Computed values

Calculations on YLiCs2F6 (Fm-3m, #225) with r2SCAN+rVV10 yield a formation energy of -3.65 eV per atom.

Calculations on Zr2BaF10 (C2/c, #15) with a learned potential, on a structure that the potential relaxed and DFT didn't yield a volume of the MLFF-optimized structure without DFT optimization of 19.45 Å³ per atom, a ΔEf with both energy and relaxation from an ML potential instead of DFT of -4.007 eV per atom and an energy relative to competing phases from a machine-learning potential, on a geometry optimized with the potential but not with DFT of 67 meV atom⁻¹.

With r2SCAN meta-GGA, we obtain for copper ferrite (CuFe2O4) (I-4, #82) a maximum atomic magnetic moment μ_max of 3.51 μ_B, a spontaneous magnetization of 0.13 T and an energy gain of the FM state over the most stable alternative spin configuration of -221 meV per magnetic atom. In experiments on CuFe2O4 (phase not stated), the saturation magnetisation is 0.17 T (298 K).

With DFT (PBEsol), we obtain for Lu7Na2K3O13 (Pmn21, #31) (compare: mixture) a PBEsol equilibrium volume of 14.09 Å³ per atom and an E_form at the PBEsol level of -2.955 eV per atom.

With DFT (PBE), we obtain for ReNbSi (P-62m, #189) a magnetic moment of 0.00 μB per atom.

With r2SCAN meta-GGA, we obtain for Cd2SnO4 (Pbam) a formation energy of -1.55 eV per atom.

With r2SCAN meta-GGA, we obtain for YFeNiGeSi (Imm2) a maximum atomic magnetic moment μ_max of 2.16 μ_B, a spontaneous magnetization of 0.00 T, a magnitude of the spin polarisation of the Fermi-level density of states of 0.0 % and an energy gain of the FM state over the most stable alternative spin configuration of -40 meV per magnetic atom.

With r2SCAN+U, we obtain for potassium tetrachlorocobaltate (K2CoCl4) (P21/m, #11) a formation energy of -1.75 eV per atom.

Calculations on alpha-sodium aluminum fluoride with r2SCAN meta-GGA yield a shear modulus of elasticity of 32.2 GPa and an elastic modulus of 82 GPa. Experimentally, it has a shear modulus of 27 GPa (polycrystal, 99.5% dense, resonance frequency and static compression) and a Young's modulus of 68 GPa (polycrystal, 99.5% dense, resonance frequency and static compression).

Calculations on Tl5Te2Cl (I4/mcm, #140) with r2SCAN+rVV10 yield a volume of 32.0 Å³ per atom.

With r2SCAN+rVV10, we obtain for platinum dioxide (PtO2) (Pbcn, #60) a formation energy of -0.64 eV per atom. Experiment gives PtO2 (phase not stated) a formation enthalpy of -133.3 kJ/mol.

Calculations on double perovskite NbLuBa2O6 (start: r²SCAN) with G₀W₀@r2SCAN yield a minimum direct band gap Eg (G0W0 on r2SCAN) of 4.87 eV and a ΔEg (direct minus fundamental, G0W0 from r²SCAN) of 0.00 eV.